* defect chalcopyrite HgIn2Te4: PBE energy of formation -0.30 eV/atom
* chalcopyrite silver gallium selenide: rev-vdW-DF2 volume 25.2 Å³/atom; vs measured: volume 24.42 Å³/atom (diffraction)
* hexagonal PtPb: r2SCAN-L volume 23.1 Å³/atom; vs measured: volume 21.49 Å³/atom (diffraction)
* SrMn2As2 (P-3m1): PBEsol volume 21.0 Å³/atom
* chalcopyrite zinc germanium arsenide: PBE0 elastic constant C33 110 GPa, elastic constant C44 57.1 GPa, elastic constant C66 55.4 GPa
* cubic perovskite potassium nickel trifluoride: B3LYP theoretical least direct gap 5.87 eV; vs measured: band gap 6.2 eV (cubic perovskite, approximate value)
* galena (lead sulfide) (Fm-3m): PBEsol energy of formation -0.54 eV/atom; vs measured: formation enthalpy -100 kJ/mol (298 K)
* Li2ZnGe (F-43m): HSE06+D3 theoretical least direct gap 1.85 eV